Computed values

- ScYSb$_{2}$, thin (001)-oriented layer, thickness ≈ 8 Å, indexed as {110} in the underlying cubic cell, P substituted for the outermost Sb: DFT (r2SCAN) electron affinity 3.27 eV
- Sn$_{2}$Sr$_{3}$O$_{7}$ (space group Cmcm, orthorhombic), hydrogen replacing oxygen ($\mathrm{H_{O}}$) (site 1 of 4), 1 out of 28: DFT (PBEsol) substitution energy 4.46 eV
- Au2CuZn4 (space group R-3m), (0001) surface, 6.8 Å film: BLYP (remark: doubtful) density of states within about 0.2 eV of the Fermi level 0.328 states/eV per atom
- In3Ga3As5Sb (space group Pmm2), Zn substituting for In (next to 4 As), 1 in 6: mBEEF (remark: doubtful: it includes the strain energy of another functional's geometry) substitution energy 0.55 eV
- TiZnO$_{3}$ (space group Cmc2$_{1}$, orthorhombic), (010) surface, 13.7 Å thick layer: WC (remark: doubtful: it includes the strain energy of another functional's geometry) surface energy 0.75 J/m²
- Pb$_{4}$CaS$_{5}$ (space group I4/m, tetragonal): hybrid DFT (HSE06) calculated widest gap near the Fermi level 1.645 eV, calculated gap between filled and empty levels 1.645 eV
- Nb7Au (space group P4/mmm), neutral B interstitial, 32-atom cell, Au-rich: rMS-RPBEl (remark: doubtful: it includes the strain energy of another functional's geometry) formation energy 0.57 eV
- SbSe$_{2}$, neutral vacant antimony site ($\mathrm{Va_{Sb}}$) in a sheet, Se-rich limit, 48-atom supercell: MS0 (remark: doubtful: it includes the strain energy of another functional's geometry) formation energy 1.35 eV
- Cd$_{7}$S$_{6}$Se (space group P1, triclinic), mercury replacing cadmium ($\mathrm{Hg_{Cd}}$) (site 4 of 7), 1 out of 14: hybrid DFT (HSE06) calculated widest gap near the Fermi level 1.827 eV, calculated gap between filled and empty levels 1.827 eV
- ZrHf$_{4}$CN$_{4}$ (space group I4mm, tetragonal), arsenic replacing nitrogen ($\mathrm{As_{N}}$) (site 1 of 4), 1 out of 20: r2SCAN+D3(BJ)-ATM (remark: doubtful: it includes the strain energy of another functional's geometry) substitution energy 5.04 eV
- CuY$_{3}$O$_{6}$ (space group P-1, triclinic), (110) surface, 5.8 Å thick layer: DFT (r2SCAN) surface energy 1.00 J/m²
- GeSi$_{3}$C (space group R-3m, rhombohedral), (11-20) surface, 7.2 Å thick layer: DFT (r2SCAN) work function 4.86 eV
- ZnMnSr$_{2}$O$_{2}$S$_{2}$ (space group Cm, monoclinic): DFT (r2SCAN) lattice constant a 6.816 Å, lattice constant b 3.941 Å, lattice constant c 11.61 Å
- ZnKP (space group P-6m2, hexagonal), (11-20) surface, 8.1 Å thick layer: hybrid DFT (HSE06) calculated smallest direct gap 1.812 eV
- HfGeN$_{2}$O (space group Cc, monoclinic), (010) surface, 6.2 Å thick layer: HSE03 (remark: doubtful: the cells may differ in a second way, such as a distortion that only some of them made, so their differences needn't come from the stated change) ionization energy 6.15 eV
- SnAg$_{2}$BaSe$_{3}$Te (space group P1, triclinic), cadmium replacing silver ($\mathrm{Cd_{Ag}}$) (site 1 of 2), 1 out of 8: DFT (r2SCAN) substitution energy 0.26 eV
- Pd$_{5}$Hf$_{3}$ (space group P4/mmm, tetragonal), (110) surface, 12.0 Å thick layer: DFT (r2SCAN) mean distance to the nearest neighbour 2.717 Å, distance between the film's outermost nuclei 9.619 Å, shortest distance between two atoms 2.661 Å
- Al$_{10}$InZn (space group C2/m, monoclinic): M06-SX calculated band gap 0.00 eV
- InAgTi (space group P6$_{3}$/mmc, hexagonal): DFT (PBEsol) formation energy -0.08 eV per atom
- Ge$_{3}$Si$_{2}$C (space group I-4m2, tetragonal), (100) surface, 5.5 Å film with H-terminated surfaces: DFT (r2SCAN) calculated smallest direct gap 0.661 eV
- SrCa2YPt (space group P2/m), W substituting for Sr, 1 in 6: DFT (r2SCAN) density of states within about 0.4 eV of the Fermi level 0.858 states/eV per atom
- tavorite-type FeSO$_{4}$F (space group C2/c, monoclinic), titanium replacing iron ($\mathrm{Ti_{Fe}}$), 1 out of 4: DFT (r2SCAN) (remark: not the ground state) lattice constant a 7.398 Å, lattice constant b 7.098 Å, lattice constant c 7.389 Å, mean distance from the doped site to its 6 nearest neighbours 1.923 Å, change in volume per atom 1.425 %
- Y3Sc4AlN8 (space group P2), neutral Al-on-Sc antisite (site 4 of 4), 32-atom cell, from the pure elements: DFT (r2SCAN) formation energy 2.24 eV
- AuAg2In (space group I4/mmm), neutral Au vacancy, 36-atom cell, from the pure elements: DFT (r2SCAN) formation energy 0.77 eV
- Ti5RhPd4 (space group P4/mmm), (110) surface, 8.0 Å film: r2SCAN+D3(BJ) density of states within about 0.2 eV of the Fermi level 1.327 states/eV per atom
- Co$_{3}$Ti, thin (0001)-oriented layer, t ≈ 8 Å, outermost Ti atoms replaced with Mn: DFT (PBEsol) work function 5.02 eV
- BiSeI (space group Pnma, orthorhombic), (010) surface, 6.3 Å thick layer: HSE06@PBE electron affinity 3.94 eV; vs measured: BiSeI (Pnma): electron affinity 4.1 eV (film, UPS ionisation energy minus the measured optical gap)
- InBa$_{2}$O$_{4}$ (space group I4/mmm, tetragonal), (100) surface, 10.5 Å thick layer: DFT (r2SCAN) work function 4.71 eV
- TbH$_{2}$O$_{2}$Cl (space group P2$_{1}$/m, monoclinic): DFT (PBEsol) (remark: not the ground state) shortest distance between two atoms 0.982 Å
- F₆NaRh (space group #225): DFT (r2SCAN) lattice constant a 8.250 Å, density 2.838 g/cm³, mean distance to the nearest neighbour 1.913 Å, shortest distance between two atoms 1.864 Å
- Zr$_{2}$Hf$_{3}$C$_{2}$N$_{3}$ (space group I4mm, tetragonal), (110) surface, 9.1 Å thick layer: DFT (r2SCAN) mean distance to the nearest neighbour 2.199 Å, distance between the film's outermost nuclei 7.012 Å, shortest distance between two atoms 2.080 Å
- AlGa$_{6}$BAs$_{8}$ (space group Pm, monoclinic): hybrid DFT (HSE06) calculated widest gap near the Fermi level 0.995 eV, calculated gap between filled and empty levels 0.995 eV